First-principles data

crystal  symmetry  theory  result  experiment
Rb2AsHCl6  Cm  r2SCAN+rVV10  n(Rb 4p) per atom summed over filled states 6.0; centre of gravity of the occupied Rb 4p states with respect to the top of the valence band -9.29 eV; n(As 4s) per atom summed over filled states 1.9; centre of gravity of the occupied As 4s states with respect to the top of the valence band -9.15 eV; n(As 4p) per atom summed over filled states 2.3; n(H 1s) per atom summed over filled states 0.5  -
Sc2Mg3Al3  Pm  r2SCAN  C44 47.7 GPa; C55 29.6 GPa; C66 20.8 GPa; C15 4.7 GPa; C25 4.0 GPa; C35 -12.9 GPa  -
Pd3Pt4Sn  Pmma  r2SCAN  width of the hyperbolic frequency range 0.00 eV; mean imaginary dielectric constant ε₂ due to interband transitions at wavelengths of 800 to 2500 nm 53  -
Ca5MgTe6  C2/m  r2SCAN+rVV10  mean Bader effective charge QB of Ca 1.47 e; mean Bader effective charge QB of Mg 1.65 e; mean Bader effective charge QB of Te -1.50 e  -
Y8CSe3S4  R-3m  r2SCAN  bare Drude plasma energy 3.35 eV; first (lowest) plasmon energy 17.38 eV; LSPR quality factor −ε′/ε″ (λ = 633 nm) 0.65; solar absorptance αs (opaque) 48 %; visible transmittance T_vis at a film thickness of 10 nm 69 %; width of the hyperbolic frequency range 0.00 eV  -
Ga2RhC4O4Cl7  P-1  r2SCAN+rVV10  cell volume per atom 21.9 Å³ per atom  volume 22.90 Å³/atom (diffraction)
Ca3Ga2Si2  C2/m  r2SCAN  imaginary part of the interband dielectric function at 0.5 eV 6.7; imaginary part of the interband dielectric function at 0.75 eV 14; imaginary part of the interband dielectric function at 1 eV 15; imaginary part of the interband dielectric function at 1.25 eV 12; imaginary part of the interband dielectric function at 1.5 eV 15; imaginary part of the interband dielectric function at 2 eV 13  -
Mg4RhPdSi2  P-6m2  r2SCAN  Rh 4d PDOS at EF (states/eV/Rh atom) 0.21; Pd 4d PDOS at EF (states/eV/Pd atom) 0.10; Si 3p PDOS at EF (states/eV/Si atom) 0.29  -
CaMg2MnSe4  I4/mmm  r2SCAN  C11 119 GPa; C12 28.1 GPa; C13 35.6 GPa; C33 129 GPa; C44 38.6 GPa; C66 35.3 GPa  -
Nb2Mn3Ni  R-3m  r2SCAN  n(Nb 4d) per atom summed over filled states 4.4; band center ε_4d − EF of occupied Nb states -2.02 eV; n(Mn 3d) per atom summed over filled states 5.7; band center ε_3d − EF of occupied Mn states -2.84 eV; n(Ni 3d) per atom summed over filled states 8.8; band center ε_3d − EF of occupied Ni states -2.41 eV  -
YAgAl3  I-4m2  r2SCAN  mean atoms-in-molecules (AIM) basin volume for Y 17.3 Å³; mean atoms-in-molecules (AIM) basin volume for Ag 26.1 Å³; mean atoms-in-molecules (AIM) basin volume for Al 16.9 Å³  -
AgGaTeS  I2_12_12_1  r2SCAN+rVV10 shifted to the HSE06 gap  RI at 589 nm (along a) 3.05; refractive index nb at 589 nm 3.17; refractive index for 589 nm light polarised parallel to the c-axis 3.10  -